Within SevenNet-l3i5 (machine-learned potential), Mg₂CdZnO₄ (space group Pm) (remark: without LO-TO splitting) is found to have a highest phonon wavenumber at q = 0 (without LO–TO splitting) of 566 cm-1.

ceria (CeO₂) (space group Fm-3m) was studied in PET-OMat-S (machine-learned potential) (remark: without LO-TO splitting), where its highest phonon wavenumber at q = 0 (without LO–TO splitting) equals 416 cm-1. When it is measured, the highest zone-centre phonon is 464 cm⁻¹ (cubic fluorite, ceramic, 300 K, Raman scattering).

Within PBE, Al₂PAs (space group R3m) (remark: without LO-TO splitting) is found to have a highest phonon wavenumber at q = 0 (without LO–TO splitting) of 408 cm-1.

Within PET-OMat-S (machine-learned potential), Ni₃AgInBi (space group P3m1) (remark: without LO-TO splitting) is found to have a highest phonon wavenumber at q = 0 (without LO–TO splitting) of 187 cm-1.

LiY₃Pd₂Hg₂ (space group R-3m) was studied in PET-OMat-S (machine-learned potential) (remark: without LO-TO splitting), where its highest phonon wavenumber at q = 0 (without LO–TO splitting) equals 334 cm-1.

Cd₂SnGeO₆ (space group R3) was studied in PBE (remark: without LO-TO splitting), where its highest phonon wavenumber at q = 0 (without LO–TO splitting) equals 667 cm-1.

Au₄NF (space group P-43m) (at a pressure of 10 GPa) was studied in PET-MAD-S 1.6 (machine-learned potential) (remark: without LO-TO splitting), where its highest phonon wavenumber at q = 0 (without LO–TO splitting) equals 735 cm-1.

IrNiCu2Al4 (space group Pmmm) was studied in PET-OMat-S (machine-learned potential) (remark: without LO-TO splitting), where its highest phonon wavenumber at q = 0 (without LO–TO splitting) equals 380 cm-1.

Ag₂AuSn (space group Fm-3m) was studied in SevenNet-0 (machine-learned potential) (remark: without LO-TO splitting), where its highest phonon wavenumber at q = 0 (without LO–TO splitting) equals 99 cm-1.

Within PBEsol, t-ZrO₂ (remark: without LO-TO splitting) is found to have a highest phonon wavenumber at q = 0 (without LO–TO splitting) of 641 cm-1. Measurements on it find a highest zone-centre phonon of 648 cm⁻¹ (tetragonal, powder, Raman spectroscopy).

Within PBEsol, ScGaB₂N₄ (space group P-42m) (remark: without LO-TO splitting) is found to have a highest phonon wavenumber at q = 0 (without LO–TO splitting) of 871 cm-1.

Within SevenNet-0 (machine-learned potential), WMoO6 (space group P4mm) (remark: without LO-TO splitting) is found to have a highest phonon wavenumber at q = 0 (without LO–TO splitting) of 923 cm-1.

Within LDA, GaP (space group P6₃/mmc) (remark: without LO-TO splitting) is found to have a highest phonon wavenumber at q = 0 (without LO–TO splitting) of 468 cm-1. As measured, GaP (F-43m) has a highest zone-centre phonon of 364.8 cm⁻¹ (far-infrared ellipsometry).

CuAu-I ordered InGaAs₂ (+3% uniaxial strain parallel to [110]) was studied in PBE+D3(BJ) (remark: without LO-TO splitting), where its highest phonon wavenumber at q = 0 (without LO–TO splitting) equals 240 cm-1.

Within PBEsol, CdHgSTe (space group P3m1) (+1% biaxial strain in the (0001) plane) (remark: without LO-TO splitting) is found to have a highest phonon wavenumber at q = 0 (without LO–TO splitting) of 255 cm-1.

Within rev-vdW-DF2, Bi₂S₃ (space group R-3m) (-0.75% isotropic strain within the (0001) plane) (remark: without LO-TO splitting) is found to have a highest phonon wavenumber at q = 0 (without LO–TO splitting) of 263 cm-1.

Within PET-MAD-S 1.6 (machine-learned potential), MoSi2-type Hf₂Cu (space group I4/mmm) (+1.2% uniaxial strain parallel to [001]) (remark: without LO-TO splitting) is found to have a highest phonon wavenumber at q = 0 (without LO–TO splitting) of 157 cm-1.

Within PBE+D3(BJ), HfZrS₄ (space group P2/m) (remark: without LO-TO splitting) is found to have a highest phonon wavenumber at q = 0 (without LO–TO splitting) of 329 cm-1.

Sn3Si (space group P63mc) was studied in r2SCAN (remark: without LO-TO splitting), where its highest phonon wavenumber at q = 0 (without LO–TO splitting) equals 333 cm-1.

Within PET-OMat-S (machine-learned potential), MgCoTi2O6 (space group R3) (remark: without LO-TO splitting) is found to have a highest phonon wavenumber at q = 0 (without LO–TO splitting) of 679 cm-1.

Fe2CoNi (space group I-4m2) was studied in PET-OMat-S (machine-learned potential) (remark: without LO-TO splitting), where its highest phonon wavenumber at q = 0 (without LO–TO splitting) equals 296 cm-1.

Within PET-OMat-S (machine-learned potential), NbRu₂ (space group Fd-3m) (remark: without LO-TO splitting) is found to have a highest phonon wavenumber at q = 0 (without LO–TO splitting) of 284 cm-1.

Within PBE, KLiTe2 (space group P63/mmc) (remark: without LO-TO splitting) is found to have a highest phonon wavenumber at q = 0 (without LO–TO splitting) of 194 cm-1.

Within PET-OMAD-S (machine-learned potential), CSi₅N₈ (space group F-43m) (remark: without LO-TO splitting) is found to have a highest phonon wavenumber at q = 0 (without LO–TO splitting) of 1044 cm-1.